According to r2SCAN, NbCo4Ti5 [P4/mmm] (at 3 GPa) has a unit-cell parameter a of 2.966 Å, a unit-cell parameter c of 15.83 Å, a ρ_calc of 6.772 g/cc, a mean nearest-neighbor separation of 2.599 Å, a shortest bond length from Nb to its first coordination sphere of 2.873 Å and a first-shell Nb bond distance (max.) of 2.966 Å.

At the PBEsol level, PrVOSe2 [C2/m] (-1.5% biaxial strain in the (001) plane) shows a unit-cell parameter a of 11.19 Å, a unit-cell edge length b of 3.744 Å, a unit-cell parameter c of 8.317 Å, a ρ_calc of 6.974 g/cc, a mean nearest-neighbor separation of 2.298 Å and a shortest bond length from V to its first coordination sphere of 1.946 Å.

At the HSE06+D3 level, In2GaTeSe2 [Cm] (uniaxial strain ε = -2% along [100]) shows a unit-cell parameter a of 20.63 Å, a unit-cell edge length b of 4.059 Å, a unit-cell parameter c of 8.991 Å, a ρ_calc of 5.356 g/cc, a mean nearest-neighbor separation of 2.612 Å and a shortest bond length from Te to its first coordination sphere of 2.637 Å.

At the r2SCAN level, Li2ZnSnS4 [Pc] shows a unit-cell parameter a of 6.388 Å, a unit-cell edge length b of 6.728 Å, a unit-cell parameter c of 10.20 Å, a ρ_calc of 3.168 g/cc, a mean nearest-neighbor separation of 2.368 Å and a lattice angle β of the conventional cell of 128.7 deg. In experiments on Li2ZnSnS4 (phase not stated), the density is 3.173 g/cm³ (calculated from X-ray cell).

According to r2SCAN, La2CuN3 [Immm] (biaxially strained by -1.2% in the (100) plane) has a unit-cell parameter a of 3.681 Å, a unit-cell edge length b of 3.878 Å, a unit-cell parameter c of 12.46 Å, a ρ_calc of 7.161 g/cc, a mean nearest-neighbor separation of 2.112 Å and a shortest bond length from Cu to its first coordination sphere of 1.939 Å.

At the PBEsol level, Fe6Pt5Ni [Immm] shows a unit-cell parameter a of 3.744 Å, a unit-cell edge length b of 7.418 Å, a unit-cell parameter c of 11.24 Å, a ρ_calc of 14.56 g/cc and a mean nearest-neighbor separation of 2.593 Å.

According to r2SCAN, FeRuZn6 [Cmcm] has a unit-cell parameter a of 5.277 Å, a unit-cell edge length b of 15.33 Å, a unit-cell parameter c of 5.265 Å, a ρ_calc of 8.565 g/cc, a mean nearest-neighbor separation of 2.608 Å and a shortest bond length from Zn to its first coordination sphere of 2.581 Å.

According to HSE06, Ba2HfO4 [I4/mmm] has a unit-cell parameter a of 4.149 Å, a unit-cell parameter c of 13.43 Å, a ρ_calc of 7.431 g/cc and a mean nearest-neighbor separation of 2.241 Å.

At the r2SCAN+D3(BJ) level, Nb2MoTe6 [C2/m] (biaxially strained by -0.5% in the (100) plane) shows a unit-cell parameter a of 17.59 Å, a unit-cell edge length b of 3.617 Å, a unit-cell parameter c of 8.038 Å, a ρ_calc of 7.304 g/cc, a mean nearest-neighbor separation of 2.721 Å and a shortest bond length from Nb to its first coordination sphere of 2.648 Å.

At the r2SCAN+D3(BJ) level, C2H7N3S2 [P-1] (at 1 GPa) shows a unit-cell parameter a of 4.562 Å, a unit-cell edge length b of 6.926 Å, a unit-cell parameter c of 8.415 Å, a ρ_calc of 1.766 g/cc, a mean nearest-neighbor separation of 1.191 Å and a shortest bond length from N to its first coordination sphere of 1.028 Å.

At the PBEsol level, CoNiCu3 [Fmm2] (I4mm-type ordering) shows a unit-cell parameter a of 3.508 Å, a unit-cell edge length b of 3.513 Å, a unit-cell parameter c of 17.74 Å, a ρ_calc of 9.367 g/cc and a mean nearest-neighbor separation of 2.452 Å.

At the r2SCAN level, La4IrSeS2 [P2/m] (uniaxial strain ε = -1.2% along [001]) shows a unit-cell parameter a of 7.410 Å, a unit-cell edge length b of 4.181 Å, a unit-cell parameter c of 7.384 Å, a ρ_calc of 6.876 g/cc, a mean nearest-neighbor separation of 2.932 Å and a shortest bond length from La to its first coordination sphere of 2.870 Å.

According to HSE06, LaYO3 [R-3] has a unit-cell parameter a of 5.962 Å, a unit-cell parameter c of 15.53 Å, a ρ_calc of 5.747 g/cc, a mean nearest-neighbor separation of 2.275 Å, a shortest bond length from O to its first coordination sphere of 2.253 Å and a first-shell O bond distance (max.) of 2.533 Å.

At the HSE06 level, Mg2SiO4 [P-3m1] (biaxially strained by -0.8% in the (0001) plane) shows a unit-cell parameter a of 5.894 Å, a unit-cell parameter c of 4.789 Å, a ρ_calc of 3.243 g/cc, a mean nearest-neighbor separation of 1.763 Å, a shortest bond length from Si to its first coordination sphere of 1.614 Å and a first-shell Si bond distance (max.) of 1.651 Å. Experiment gives Mg2SiO4 (forsterite, Pnma) a density of 3.27 g/cm³ (single crystal, synthetic, grown from boric acid flux).

At the r2SCAN level, V6MoFe [P4/mmm] (biaxially strained by +1.6% in the (001) plane) shows a unit-cell parameter a of 4.247 Å, a unit-cell parameter c of 5.889 Å, a ρ_calc of 7.152 g/cc, a mean nearest-neighbor separation of 2.572 Å, a shortest bond length from V to its first coordination sphere of 2.560 Å and a first-shell V bond distance (max.) of 3.030 Å.

At the PBEsol level, BaGdO6I [P312] shows a unit-cell parameter a of 5.676 Å, a unit-cell parameter c of 5.434 Å, a ρ_calc of 5.668 g/cc and a mean nearest-neighbor separation of 2.031 Å.

According to r2SCAN, CuAl2-type Ta2Ni has a unit-cell parameter a of 6.195 Å, a unit-cell parameter c of 4.842 Å, a ρ_calc of 15.04 g/cc and a mean nearest-neighbor separation of 2.558 Å. Experimentally, Ta2Ni (I4/mcm) has a = 6.216, c = 4.872 Å (diffraction).

At the HSE06+D3 level, C6H4ClNO2 [P-1] shows a unit-cell parameter a of 3.822 Å, a unit-cell edge length b of 5.703 Å, a unit-cell parameter c of 14.78 Å, a ρ_calc of 1.669 g/cc, a mean nearest-neighbor separation of 1.195 Å and a shortest bond length from C to its first coordination sphere of 1.080 Å. Experimentally, it has a = 3.741, b = 5.761, c = 14.737 Å (single crystal, 90 K, single-crystal X-ray diffraction, on the paper's own axes).

At the r2SCAN level, MgSn2HgTe4 [P2/m] shows a unit-cell parameter a of 7.608 Å, a unit-cell edge length b of 4.358 Å, a unit-cell parameter c of 7.710 Å, a ρ_calc of 6.758 g/cc, a mean nearest-neighbor separation of 3.053 Å and a lattice angle β of the conventional cell of 110.8 deg.

According to r2SCAN, HfZrTi2Pd4Cu4Ga4 [I-42m] (at a pressure of 2.5 GPa) has a unit-cell parameter a of 6.075 Å, a unit-cell parameter c of 12.71 Å, a ρ_calc of 9.380 g/cc, a mean nearest-neighbor separation of 2.637 Å, a shortest bond length from Hf to its first coordination sphere of 2.698 Å and a first-shell Hf bond distance (max.) of 3.200 Å.

At the HSE06 level, MgCd2Hg2Te5 [I-4m2] (uniaxial strain ε = +1% along [001]) shows a unit-cell parameter a of 4.614 Å, a unit-cell parameter c of 32.97 Å, a ρ_calc of 6.097 g/cc, a mean nearest-neighbor separation of 2.830 Å, a shortest bond length from Te to its first coordination sphere of 2.802 Å and a first-shell Te bond distance (max.) of 2.847 Å.

According to HSE06, wolframite-type GaTaO4 (biaxially strained by +2% in the (001) plane) has a unit-cell parameter a of 4.688 Å, a unit-cell edge length b of 5.684 Å, a unit-cell parameter c of 4.885 Å, a ρ_calc of 8.029 g/cc, a mean nearest-neighbor separation of 1.933 Å and a shortest bond length from Ga to its first coordination sphere of 1.954 Å. In the lab, GaTaO4 (P2/c) shows a = 4.594, b = 5.572, c = 4.968 Å (powder XRD, on the paper's own axes).

At the HSE06 level, ZnN6 [C2] (biaxially strained by -3% in the (001) plane) shows a unit-cell parameter a of 10.83 Å, a unit-cell edge length b of 5.577 Å, a unit-cell parameter c of 7.477 Å, a ρ_calc of 2.469 g/cc, a mean nearest-neighbor separation of 1.279 Å and a shortest bond length from N to its first coordination sphere of 1.133 Å.

According to HSE06+D3, NOCl [Pnma] (at 2 GPa) has a unit-cell parameter a of 4.989 Å, a unit-cell edge length b of 3.511 Å, a unit-cell parameter c of 11.47 Å, a ρ_calc of 2.164 g/cc, a mean nearest-neighbor separation of 1.549 Å and a shortest bond length from O to its first coordination sphere of 1.113 Å.